Simulation summary

GaTe2Tl (P4/mmm, tetragonal) / HSE / calculated bandgap: 0.00 eV [measured: GaTe2Tl (I4/mcm): band gap 1.2 eV (indirect)]
B3LuO6 (C2, monoclinic) / GGA-PBE / calculated bandgap: 5.11 eV
cinnabar-type HgTe, biaxially strained by -0.5% in the (0001) plane / LDA (remark: doubtful: it relaxed to a cell whose proportions differ from the given one's by over 8%) / calculated bandgap: 0.00 eV [measured: unstrained HgTe (F-43m): band gap 0 eV (a semimetal, at an unstated temperature)]
CdO2Sn (Pm, monoclinic), keeping the MgSnO2 lattice / GGA-PBE / calculated bandgap: 0.00 eV
GeSSe3Sn (P3m1, trigonal), -1% strain applied along the [1-100] axis / revPBE+D3(BJ) (remark: doubtful: it relaxed to a cell whose proportions differ from the given one's by over 8%) / calculated bandgap: 0.00 eV
YGa2N3 (C2/c), on the lattice of YSc2N3 / r²SCAN / calculated bandgap: 1.17 eV
GaBP2 (P3m1), +1.6% biaxial strain in the (0001) plane, other dimensions held / HSE06@PBE / calculated bandgap: 1.18 eV
AlO6Sc3 (Cm, monoclinic), at a pressure of 4 GPa / RPBE / calculated bandgap: 4.15 eV
BrCsGeI2 (Cm, monoclinic) / WC / calculated bandgap: 0.68 eV
Cd3Mg2O5 (Imm2, orthorhombic) / TPSS / calculated bandgap: 0.60 eV
Ba2O6SnTi (P4mm, tetragonal), applied [001]–[100] shear of +3% / HSE03 / calculated bandgap: 3.78 eV
Li2NbBiO6 (R-3), +3% uniaxial strain along [0001] / GGA-PBEsol / calculated bandgap: 1.31 eV